Calculated properties

monazite-type calcium selenate in P2_1/c, #14 (temperature: 300, mass of: Ca, mass: 138.9) was studied in Boltzmann equation in r2SCAN, with Ca's mass set to 138.9, where its share of the lattice thermal conductivity that is tunnelling between modes at 300 K by the Boltzmann equation in r2SCAN, with one element's mass changed equals 24.95 %, its share of the heat-carrying phonons' scattering that is by four-phonon collisions at 300 K by the Boltzmann equation in r2SCAN, with one element's mass changed equals 13.1 %, its free path beyond which half of the heat is carried at 300 K by the Boltzmann equation in r2SCAN, with one element's mass changed equals 6.9 nm, its lattice thermal conductivity along a at 300 K by the Boltzmann equation in r2SCAN, with one element's mass changed equals 1.40 W/(m K), its lattice thermal conductivity along b at 300 K by the Boltzmann equation in r2SCAN, with one element's mass changed equals 1.33 W/(m K) and its lattice thermal conductivity along c at 300 K by the Boltzmann equation in r2SCAN, with one element's mass changed equals 1.35 W/(m K). InSbSe in C2/m, #12 was studied in r2SCAN+rVV10, where its shear modulus equals 14 GPa and its Young's modulus equals 36 GPa. Within Boltzmann equation in r2SCAN, MgCd2Se3 in Imm2, #44 is found to have a share of the lattice thermal conductivity that is tunnelling between modes at 300 K by the Boltzmann equation in r2SCAN of 1.51 %, a ratio of the best direction's lattice thermal conductivity to the worst's at 300 K by the Boltzmann equation in r2SCAN of 1.29, a lattice thermal conductivity in its worst direction at 300 K by the Boltzmann equation in r2SCAN of 4.74 W/(m K), a mean width of the phonons, as a share of their frequency, at 300 K by the Boltzmann equation in r2SCAN of 1.57 %, a mean lattice thermal conductivity at 300 K by the Boltzmann equation in r2SCAN of 5.50 W/(m K) and a mean lattice thermal conductivity in r2SCAN at 300 K in grains of 20 nm of 1.44 W/(m K). Sb3Te2 in R-3m, #166 was studied in DFT-r2SCAN, where its width of the hyperbolic range of photon energy equals 0.00 eV, its chroma C* equals 2, its lightness L* equals 90, its redness a* equals -1, its yellowness b* equals -1 and its least plasma energy over polarisations equals 4.95 eV. SrCa3Hf4O12 in Pm, #6 was studied in DFT-HSE06, where its volume equals 13.0 Å³/atom. Within r2SCAN+rVV10, Na2PtSe2 in Cmc2_1, #36 is found to have a net magnetic moment of 0.00 μB/atom. Within DFT-r2SCAN, Ta6W5Fe in Immm, #71 is found to have a density of 17.34 g/cm³, an energy above competing phases of 39 meV/atom, a cohesive energy of 7.75 eV/atom and a states at Fermi level of 0.53 per eV per atom. Au2Cd3In in P3m1, #156 was studied in DFT-r2SCAN, where its root-mean-square Fermi velocity equals 13.11 10⁵ m/s, its plasma frequency along a equals 8.33 eV, its plasma frequency along b equals 8.33 eV and its plasma frequency along c equals 7.03 eV. Within DFT-r2SCAN, indium antimonate in P2/c, #13 is found to have a net magnetic moment of 0.00 μB/atom. Within Boltzmann equation in r2SCAN+rVV10, Zn5Te4S in Imm2, #44 is found to have a share of the lattice thermal conductivity that is tunnelling between modes at 300 K by the Boltzmann equation in r2SCAN of 1.27 %, a ratio of the best direction's lattice thermal conductivity to the worst's at 300 K by the Boltzmann equation in r2SCAN of 1.28, a lattice thermal conductivity in its worst direction at 300 K by the Boltzmann equation in r2SCAN of 7.91 W/(m K), a mean width of the phonons, as a share of their frequency, at 300 K by the Boltzmann equation in r2SCAN of 1.27 % and a mean lattice thermal conductivity in r2SCAN with dispersion forces at 300 K of 9.02 W/(m K). Within DFT-r2SCAN, Na5UO5 in C2/m is found to have a largest atomic moment of 0.88 μB, a magnetisation of 0.00 T and a lead of parallel spins over the best other order of -2 meV per magnetic atom. Tb3Tm in I4/mmm, #139 was studied in anisotropic Eliashberg theory in r2SCAN, where its superconducting temperature by anisotropic Eliashberg theory in r2SCAN equals 3.5 K. Mn3(SeO3)4 in P21/c was studied in r2SCAN+U+rVV10, where its volume equals 13.7 Å³/atom. Ba3BiN in P63/mmc was studied in Boltzmann equation in r2SCAN, where its share of the lattice thermal conductivity that is tunnelling between modes at 300 K by the Boltzmann equation in r2SCAN equals 9.49 %, its ratio of the best direction's lattice thermal conductivity to the worst's at 300 K by the Boltzmann equation in r2SCAN equals 3.32, its lattice thermal conductivity in its worst direction at 300 K by the Boltzmann equation in r2SCAN equals 0.72 W/(m K), its mean width of the phonons, as a share of their frequency, at 300 K by the Boltzmann equation in r2SCAN equals 4.99 % and its mean lattice thermal conductivity at 300 K by the Boltzmann equation in r2SCAN equals 1.28 W/(m K). Ni3Be2Si in P-3m1, #164 (gap: HSE06, wavelength: 207, period: 100, width: 30, height: 150) was studied in Meep, on r2SCAN+rVV10, where its wire-grid extinction ratio at 207 nm equals 24.6 dB and its wire-grid transmittance at 207 nm equals 33 %. Within DFT-r2SCAN, Fe2NiB in Pnma, #62 is found to have a density of 7.70 g/cm³, an energy above competing phases of 72 meV/atom, a cohesive energy of 5.19 eV/atom and a states at Fermi level of 0.50 per eV per atom. Within DFT-r2SCAN, the (310) surface plane of PtSnO4 in I4_1md, #109 (remark: may be polar) is found to have a surface energy of 1.78 J/m2. vanadium(III) oxyfluoride in Pmn2_1, #31 was studied in Boltzmann equation in the hybrid HSE06, where its share of the lattice thermal conductivity that is tunnelling between modes at 300 K by the Boltzmann equation in HSE06 equals 5.77 % and its mean width of the phonons, as a share of their frequency, in HSE06 at 300 K equals 1.2 %. Within r2SCAN+rVV10, Y2MoRu3 in R-3m, #166 is found to have a formation energy of -0.28 eV/atom. Within DFT-HSE06, YbSe2 in I4/mcm, #140 is found to have a theoretical band gap of 0.52 eV. Cu2InAlS4 in I-4 was studied in DD-r2SCANH with spin-orbit coupling, where its excess of the least direct gap over the band gap by DD-r2SCANH equals 0.00 eV. Within DFT-r2SCAN, BaMg5As4 in P-3m1, #164 is found to have a density of 3.86 g/cm³, an energy above competing phases of 27 meV/atom and a cohesive energy of 3.15 eV/atom. Within DFT-r2SCAN, Hf3SnO8 in P1 (temperature: 300) is found to have a lattice thermal conductivity along c at 300 K by the Boltzmann equation in r2SCAN of 5.88 W/(m K). Within DFT-PBEsol, Sc3AlB4 in Pmmm is found to have a formation energy of -0.75 eV/atom. Within DFT-r2SCAN, the (110) surface plane of boron antimonide in F-43m, #216 is found to have an ionization energy of 4.79 eV. Within r2SCAN+rVV10, Cu2CdSnSeS3 in Cm, #8 is found to have a lattice thermal conductivity in its best direction at 300 K by the Boltzmann equation in r2SCAN of 5.67 W/(m K). Within r2SCAN+D4, spinel Tm2CdS4 (remark: 4f moments left out) is found to have a net magnetic moment of 0.00 μB/atom. CuC3N3H5SBr in P21/c was studied in r2SCAN+rVV10, where its volume equals 12.2 Å³/atom. In the lab, it shows a volume of 12.52 Å³/atom (100 K, diffraction). PbSb2O6-type calcium metaantimonate in P-31m, #162 was studied in r2SCAN+rVV10, where its bulk modulus equals 115 GPa. Within DFT-r2SCAN, the (100) surface plane of FeCrTeO6 in P4_2nm, #102 is found to have a surface energy of 1.35 J/m2. Mg4FeRh5 in P4/mmm, #123 was studied in DFT-r2SCAN, where its net magnetic moment equals 0.46 μB/atom. CaDyScSe4 in Pnma, #62 was studied in DFT-r2SCAN, where its shear modulus equals 31 GPa and its Young's modulus equals 79 GPa.